ordered Mg<sub>0.25</sub>Hg<sub>0.75</sub>Se (P-43m) | PET-OMAD-S (machine-learned potential) | average volume per atom 28.1 Å³ per atom
Sn<sub>2</sub>Hf<sub>2</sub>Se<sub>5</sub>S<sub>3</sub> (Cm) | HSE06+D3(BJ) | average volume per atom 23.5 Å³ per atom
Ta2VC (P63/mmc) | r2SCAN | average volume per atom 14.1 Å³ per atom
V<sub>3</sub>Ba<sub>2</sub>O<sub>9</sub> (P2<sub>1</sub>), +1% biaxial strain in the (001) plane | SevenNet-0 (machine-learned potential) | average volume per atom 16.2 Å³ per atom; vs observed: unstrained V3Ba2O9 (P21): volume = 14.70 Å³/atom (diffraction)
Zr<sub>2</sub>N<sub>2</sub>O (I4/mmm) | r2SCAN | average volume per atom 17.8 Å³ per atom
Sc<sub>2</sub>La<sub>2</sub>Ge<sub>2</sub>N (I4/mmm) | MS-PBEl | average volume per atom 22.3 Å³ per atom
Ag<sub>2</sub>O<sub>3</sub> (Fdd2), -1.5% uniaxial strain along [001] | r2SCAN | average volume per atom 12.4 Å³ per atom; vs observed: unstrained Ag2O3 (Fdd2): volume = 12.36 Å³/atom (diffraction)
Al<sub>4</sub>SiO<sub>8</sub> (C2/m) | MACE-MPA-0 (machine-learned potential) | average volume per atom 9.8 Å³ per atom
BaSr2Zn (P4/mmm) | HSE06 | average volume per atom 45.5 Å³ per atom
Ba2Y2O5 (Ima2) | HSE06 | average volume per atom 18.5 Å³ per atom
TlAl<sub>2</sub>Ir<sub>3</sub>Mn<sub>3</sub>Ta<sub>3</sub> (Imm2), -0.75% biaxial strain in the (001) plane | r2SCAN | average volume per atom 14.5 Å³ per atom
AgYLaSc (P4mm) | r2SCAN (remark: doubtful: it relaxed to a cell whose proportions differ from the given one's by over 8%) | average volume per atom 27.6 Å³ per atom
Al<sub>2</sub>TaHf (Cmmm) | BEEF-vdW | average volume per atom 17.7 Å³ per atom
AuSrSb (P-6m2) | MS-PBEl | average volume per atom 29.0 Å³ per atom; vs observed: AuSrSb (P63/mmc): volume = 27.40 Å³/atom (diffraction)
GeBi<sub>4</sub>Te<sub>7</sub> (P-3m1) | GFN1-xTB (tight binding) | average volume per atom 28.9 Å³ per atom
Co<sub>2</sub>MnS<sub>4</sub> (P-1) | r2SCAN (remark: not the ground state; doubtful: it relaxed to a cell whose proportions differ from the given one's by over 8%) | average volume per atom 15.7 Å³ per atom
InZnRbBr<sub>6</sub> (P312) | optPBE-vdW | average volume per atom 35.2 Å³ per atom
ZnAgZr<sub>2</sub> (P4/mmm) | mBEEF | average volume per atom 19.0 Å³ per atom
VWTiC<sub>3</sub> (P3m1), -0.5% biaxial strain in the (10-10) plane | PET-OMAD-S (machine-learned potential) | average volume per atom 9.6 Å³ per atom
In<sub>2</sub>BNAs<sub>2</sub> (Cm) | HSE06 | average volume per atom 18.5 Å³ per atom
PtHf<sub>2</sub>S<sub>5</sub>Se (P3m1) | rVV10 | average volume per atom 22.0 Å³ per atom
RaSrMgMoO6 (F-43m) | r2SCAN | average volume per atom 13.2 Å³ per atom
Al<sub>2</sub>Ga<sub>2</sub>TeS<sub>3</sub>Se<sub>2</sub> (P1) | HSE06 | average volume per atom 25.3 Å³ per atom
Cd2Mg2HgZnS6 (Cm) | PBEsol | average volume per atom 23.1 Å³ per atom